{"formula": "MgAlIn2", "sg": "F222", "xc": "PET-OMat-S (machine-learned potential)", "Γ-point frequency of the computational cell's topmost phonon branch [cm-1]": 194.4}
{"formula": "SnO", "sg": "Pca21", "xc": "DFT (LDA)", "calculated band gap [eV]": 1.47, "measured": "SnO (P4/nmm): band gap = 0.7 eV (indirect, optical absorption)"}
{"formula": "rhombohedral Nb3C2", "sg": "R3m", "xc": "DFT-r2SCAN", "density of states within about 0.2 eV of the Fermi energy [states/eV per atom]": 0.483, "direction-averaged ωp [eV]": 4.394, "intraband plasma energy for polarisation parallel to the basal plane [eV]": 4.672, "Drude plasma frequency for light polarized along c [eV]": 3.780, "ρ × λ (directional average) [10⁻¹⁶ Ω m²]": 12.37, "ρλ figure of merit for basal-plane transport [10⁻¹⁶ Ω m²]": 11.08}
{"formula": "tetragonal Sr3PbTe4", "sg": "P4/mmm", "xc": "TM", "calculated lowest direct bandgap [eV]": 1.496}
{"formula": "rhombohedral PbMnF6", "sg": "R-3", "xc": "DFT-PBEsol", "calculated band gap [eV]": 2.09}
{"formula": "Cd2SiO4", "sg": "I4/mmm", "xc": "DFT-PBEsol", "cell volume per atom [Å³ per atom]": 10.4}
{"formula": "monoclinic Sc2CuAgSn2S6", "sg": "Cm", "xc": "DFT-PBEsol", "remark": "doubtful: the cell and its end members may not have kept one structure", "ΔH_mix relative to ScCuSnS3 (Cmc21) and ScAgSnS3 (Cmc21) [meV per atom]": 16.86}
{"formula": "orthorhombic BaPdZn2Ga", "sg": "Imm2", "case": "at 2 GPa", "xc": "DFT-PBEsol", "remark": "without LO-TO splitting", "ω_max(Γ) [cm-1]": 202}
{"formula": "InGa2Al3Sb6", "sg": "P3m1", "case": "at 4 GPa", "xc": "DFT-HSE06", "remark": "without LO-TO splitting", "ω_max(Γ) [cm-1]": 355}
{"formula": "Al3GaO4", "sg": "P1", "xc": "DFT-HSE06", "calculated band gap [eV]": 3.37}
{"formula": "Al2CO", "sg": "I-42d", "xc": "DFT-r2SCAN", "lowest zone-center optical phonon frequency (negative if imaginary) [cm-1]": 280.6, "average lattice thermal conductivity at 300 K [W/m·K]": 43.35, "κL perpendicular to c at 300 K [W/m·K]": 40.89, "c-axis lattice thermal conductivity at 300 K [W/m·K]": 48.26, "average lattice thermal conductivity of the isotopically pure crystal at 300 K [W/m·K]": 43.42}
{"formula": "hexagonal La2O3", "case": "+1.2% shear strain between [0001] and [11-20]", "xc": "evGW0@r²SCAN", "calculated lowest direct bandgap [eV]": 5.867, "measured": "La2O3 (C-form, Ia-3): optical gap = 5.6 eV (film, onset of strong absorption, UV absorption edge)"}
{"formula": "trigonal Ga2AlPAs2", "sg": "P3m1", "xc": "GFN1-xTB (tight binding)", "remark": "without LO-TO splitting", "ω_max(Γ) [cm-1]": 363}
{"formula": "cubic TiRhCuGa", "sg": "F-43m", "case": "+1.2% biaxial strain in the (111) plane", "xc": "PET-OMat-S (machine-learned potential)", "lowest zone-center optical phonon frequency (negative if imaginary) [cm-1]": 92.22}
{"formula": "tetragonal BiSbNb2O8", "sg": "I-4", "xc": "DFT (LDA)", "remark": "doubtful: it includes the strain energy of another functional's geometry", "ΔH_mix relative to BiNbO4 (I41/a) and SbNbO4 (I41/a) [meV per atom]": 2.505}
{"formula": "SrIrZn2", "sg": "R3m", "case": "-4.5% biaxial strain in the (0001) plane", "xc": "HSE12s", "lowest zone-center optical phonon frequency (negative if imaginary) [cm-1]": 53.51}
{"formula": "Ba4TeSeH4", "sg": "Cmmm", "xc": "DFT-PBEsol", "static k value": 14.2}
{"formula": "BeZn2CdSe4", "sg": "P-42m", "xc": "DFT-PBEsol", "static k value": 10.1}
{"formula": "orthorhombic NiZnGa", "sg": "Amm2", "xc": "HSE12s", "remark": "doubtful: the k-mesh, or the interpolation on it, may be too coarse", "density of states within about 0.2 eV of the Fermi energy [states/eV per atom]": 0.296}
{"formula": "trigonal HgZn7Se8", "sg": "P3m1", "xc": "Stillinger-Weber (force field)", "B0 [GPa]": 62}
{"formula": "BaCaTi2O6", "sg": "R3", "xc": "DFT-PBEsol", "formation energy per atom [eV per atom]": -3.14}
{"formula": "rhombohedral NaBiSeTe", "sg": "R3m", "xc": "DFT-HSE06", "cell volume per atom [Å³ per atom]": 29.8}
{"formula": "monoclinic NiSi", "sg": "C2/m", "case": "on the lattice of PtSi", "xc": "GAM", "calculated band gap [eV]": 0.00, "measured": "unstrained NiSi (Pnma): band gap = 0 eV (a metal, no gap)"}
{"formula": "PtIn2", "sg": "Fm-3m", "case": "-2.4% biaxial strain in the (111) plane", "xc": "PET-OMAD-S (machine-learned potential)", "cell volume per atom [Å³ per atom]": 21.2, "measured": "unstrained PtIn2 (Fm-3m): volume = 21.37 Å³/atom (diffraction)"}
{"formula": "tetragonal Cu3SbTe4", "sg": "I-42m", "xc": "DFT-PBEsol", "density of states within about 0.2 eV of the Fermi energy [states/eV per atom]": 0.378, "Voigt–Reuss–Hill shear modulus [GPa]": 18.49, "E_Hill [GPa]": 50.12, "C11 [GPa]": 75.21, "C12 [GPa]": 50.00, "C13 [GPa]": 48.72}
{"formula": "tetragonal MoZnAl2", "sg": "I-4m2", "xc": "optPBE-vdW", "density of states within about 0.2 eV of the Fermi energy [states/eV per atom]": 0.143}
{"formula": "rhombohedral Ga2Al3P5", "sg": "R3m", "xc": "DFT-r2SCAN", "calculated band gap [eV]": 1.79}
{"formula": "orthorhombic CuAsS", "sg": "Pmn21", "case": "on the lattice of NiAsS", "xc": "HSE03+SOC", "density of states within about 0.2 eV of the Fermi energy [states/eV per atom]": 0.298}
{"formula": "Ag8TeF6", "sg": "R-3", "xc": "DFT-r2SCAN", "formation energy per atom [eV per atom]": -0.97}
{"formula": "trigonal TiTaAlC", "sg": "P-3m1", "xc": "DFT-PBEsol", "room-temperature resistivity [μΩ-cm]": 17.4}
{"formula": "LaAg5", "sg": "F-43m", "xc": "DFT-HSE06", "density of states within about 0.2 eV of the Fermi energy [states/eV per atom]": 0.479}
{"formula": "rhombohedral SrCu", "sg": "R-3m", "xc": "DFT-HSE06", "remark": "doubtful: it includes the strain energy of another functional's geometry", "formation energy per atom [eV per atom]": -0.08}